Simulation summary

With GGA-PBEsol, we obtain for CsCdBr$_3$ (P6$_3$/mmc, hexagonal) a heat of formation of -1.41 eV per atom. Experimentally, it has a formation enthalpy of -743 kJ/mol (powder, 298.1 K, solution calorimetry).
Calculations on PbFCl (P6$_3$/mmc, hexagonal) with SevenNet-l3i5 (machine-learned potential) yield a heat of formation of -1.77 eV per atom. In the lab, PbFCl (P4/nmm) shows a formation enthalpy of -534.7 kJ/mol (298 K).
With SevenNet-0 (machine-learned potential), we obtain for ilmenite CdSnO$_3$ a heat of formation of -1.47 eV per atom.
Calculations on Au4N3Br2Cl (C2) with GGA-PBE yield a heat of formation of 0.85 eV per atom.
Calculations on La$_2$TaSbO$_8$ (Cm, monoclinic) with GGA-PBEsol yield a heat of formation of -2.84 eV per atom.
With rev-vdW-DF2, we obtain for a sheet of In2TeSe (P3m1) (1 layer) a heat of formation of -0.32 eV per atom.
Calculations on Sn$_3$Si$_2$CGe$_4$ (Imm2, orthorhombic) with r²SCAN (remark: doubtful: it includes the strain energy of another functional's geometry) yield a heat of formation of 0.19 eV per atom.
Calculations on Pb$_4$Sn$_2$S$_4$TeSe (Amm2, orthorhombic) with GGA-PBE yield a heat of formation of -0.45 eV per atom.
Calculations on BaMn$_2$Sb$_2$ (I4/mmm, tetragonal) with LDA (remark: not the ground state; doubtful: it includes the strain energy of another functional's geometry) yield a heat of formation of -0.13 eV per atom.
With rev-vdW-DF2, we obtain for HfWN2 (P-6m2) (remark: doubtful: it includes the strain energy of another functional's geometry) a heat of formation of -1.09 eV per atom.
With SevenNet-l3i5 (machine-learned potential), we obtain for HfZrCN (P3m1) a heat of formation of -1.26 eV per atom.
Calculations on rock salt AlN with PBE+D4 (remark: doubtful: it includes the strain energy of another functional's geometry) yield a heat of formation of -1.47 eV per atom. In the lab, AlN (hexagonal, P63mc) shows a formation enthalpy of -318 kJ/mol (298 K).
With GGA-PBEsol, we obtain for GaB3P4 (P-43m) a heat of formation of -0.22 eV per atom.
Calculations on NaSnN (P6$_3$mc, hexagonal) with MACE-MPA-0+D3(BJ) (machine-learned potential) yield a heat of formation of -0.25 eV per atom.
With GGA-PBE, we obtain for FeCo$_8$Se$_6$S$_2$ (I4/mmm, tetragonal) (remark: doubtful: it includes the strain energy of another functional's geometry) a heat of formation of -0.27 eV per atom.
Calculations on Au2Cu3Al5 (C2/m) with PW91 (remark: doubtful: it includes the strain energy of another functional's geometry) yield a heat of formation of -0.27 eV per atom.